Calculated properties

AlB2-type TaB2 by rVV10 -> shear modulus (isotropic average) 191 GPa, E_iso 474 GPa, isotropic Poisson ratio ν 0.238, second-order elastic constant C11 588 GPa, second-order elastic constant C12 141 GPa, second-order elastic constant C13 210 GPa [lab value: shear modulus 228 GPa (powder), Young's modulus 478 GPa (ceramic, 298 K, extrapolated to zero porosity)]
pyrope (Mg3Al2Si3O12) by revPBE+D3 -> shear modulus (isotropic average) 91.4 GPa, E_iso 232 GPa, isotropic Poisson ratio ν 0.268, second-order elastic constant C11 288 GPa, second-order elastic constant C12 105 GPa, second-order elastic constant C13 105 GPa [lab value: shear modulus 89 GPa (pyrope, garnet, single crystal, 298 K), Poisson's ratio 0.28 (pyrope garnet), C11 296 GPa (pyrope, single crystal, 298 K, adiabatic), C12 111 GPa (pyrope, single crystal, 298 K, adiabatic)]